| Crystal | Symmetry | Method | Result | measured |
|---|---|---|---|---|
| Br3I2NaTl4 | C2/m, no. 12 | rev-vdW-DF2 | hole effective mass (harmonic mean over directions) 0.949 m_0 | - |
| Ir2Mg3Rh | P4/mmm, no. 123 | HSE | lowest zone-centre optic mode frequency (negative when imaginary) 92.85 1/cm | - |
| Ni2RhSn | P4/mmm, no. 123 | MACE-MPA-0 (machine-learned potential) | cell volume per atom 13.8 A^3/atom | - |
| Au2BrI | P-42_1m, no. 113 | DFT-LDA | hole effective mass (harmonic mean over directions) 0.544 m_0 | - |
| alpha-Sc | - | DFT-LDA | cell volume per atom 22.5 A^3/atom | volume = 24.97 Å³/atom (diffraction) |
| CsF6Rb2Rh | R-3, no. 148 | r²SCAN | static relative permittivity 5.5 | - |
| CdPb2SnTe4 | R3m, no. 160 | WC | calculated energy gap 0.15 eV | - |
| Sc4Se3Te3 | Cm | r2SCAN+D3(BJ) | hole effective mass (harmonic mean over directions) 0.358 m_0 | - |